Calculated properties

1. MnCo4Ga5 (P4/mmm): r2SCAN shear modulus G 76 GPa, Young's modulus E 196 GPa
2. terbium orthoferrite (TbFeO<sub>3</sub>) (Pnma): HSE06 ΔH<sub>f</sub> -2.76 eV per atom [measured: formation enthalpy = -1372 kJ/mol (298.15 K, solid-state electrochemical cells and DSC)]
3. Nb2Se (P4/nmm): rev-vdW-DF2 D<sub>calc</sub> 7.76 g/cm^3, formation energy with respect to competing phases 8 meV per atom, total DOS at the Fermi energy 0.65 per eV per atom
4. MnLaSi<sub>2</sub> (Cmcm), (170) surface: r2SCAN surface energy 1.19 J/m^2
5. Al<sub>2</sub>InP<sub>3</sub> (Cc): DD-r2SCANH with spin-orbit coupling E<sub>g</sub>^dir − E<sub>g</sub> (DD-r2SCANH) 0.21 eV
6. Mg2GaSbN4 (Pmn21): r2SCAN+rVV10 ΔH<sub>f</sub> -0.61 eV per atom
7. NaNd3GeS7 (P63): HSE06 cell volume per atom 22.1 Å^3/atom
8. ZnTi<sub>3</sub>O (Cmcm), (130) surface: BEEF-vdW, on RPBE's structures ΔE<sub>ads</sub> of H* (DFT, BEEF-vdW) -0.94 eV
9. Sb<sub>8</sub>Te<sub>3</sub> (R-3m): rev-vdW-DF2 net spin moment 0.00 μB/atom
10. Pb<sub>2</sub>K<sub>6</sub>O<sub>5</sub> (P-1): r2SCAN ΔH<sub>f</sub> -1.40 eV per atom
11. Zn3BeTe4 (P-43m), (110) surface: band alignment (HSE06, as a correction to r2SCAN+rVV10) HSE06 driving force for photocatalytic H₂ evolution at pH 7 1.16 eV, band-edge overpotential for oxygen evolution χ(O₂) at pH 7 (HSE06) 0.39 eV, lower of the HER and OER driving forces at pH 7 for the most stable facet (HSE06) 0.39 eV
12. ZnRh<sub>2</sub>Sr<sub>2</sub> (Immm), (001) surface: r2SCAN work function 1.97 eV
13. HfLa<sub>2</sub>Se<sub>5</sub> (Pnma): HSE06 calculated energy band gap 1.44 eV
14. NiCd<sub>11</sub>Hg<sub>12</sub>O<sub>24</sub> (C2/m): r2SCAN calculated energy band gap 0.61 eV
15. Th<sub>2</sub>CBr<sub>3</sub> (C2/m): r2SCAN+rVV10 calculated energy band gap 0.21 eV
16. Rh<sub>14</sub>Ca<sub>5</sub>B<sub>10</sub> (Fmmm), (010) surface: r2SCAN work function 3.81 eV
17. InTe2Se (P21/c): HSE06 calculated minimum direct band gap 0.94 eV, calculated energy gap including spin-orbit interaction 0.85 eV
18. AlTiHf (P6<sub>3</sub>/mmc): r2SCAN, harmonic r2SCAN wavenumber of the lowest Γ-point optical phonon (negative when imaginary) 109 1/cm, r2SCAN wavenumber of the highest optical mode at Γ excluding the non-analytical term 346 1/cm, softest cell-doubling zone-boundary phonon in r2SCAN (imaginary frequencies given as negative) 60 1/cm, r2SCAN most negative phonon frequency (0 if no imaginary modes) 0 1/cm, highest phonon frequency calculated with r2SCAN 355 1/cm, centre of gravity of the r²SCAN vibrational density of states 201 1/cm
19. Ruddlesden-Popper Ba2PbO4 (I4/mmm): r2SCAN+rVV10 net spin moment 0.00 μB/atom
20. Al<sub>2</sub>CuLiTe<sub>4</sub> (I-4): HSE06 calculated energy band gap 2.57 eV
21. Sr<sub>7</sub>CrZr<sub>8</sub>B<sub>16</sub>O<sub>48</sub> (P-1): r2SCAN0 ΔH<sub>f</sub> -3.18 eV per atom
22. CsCeCdTe3 (Cmcm): r2SCAN+rVV10 net spin moment 0.00 μB/atom
23. SnCdAg<sub>2</sub>Te<sub>4</sub> (I-42m): HSE06 calculated minimum direct band gap 0.58 eV, calculated energy gap including spin-orbit interaction 0.33 eV
24. Ir<sub>2</sub>NiTi (P4/mmm): r2SCAN direction-averaged CLTE at 300 K (full QHA with r2SCAN) 7.9 ×10⁻⁶ K⁻¹, fraction of the positive contribution to thermal expansion canceled by modes with negative Grüneisen parameters at 300 K (r2SCAN) 0.00 %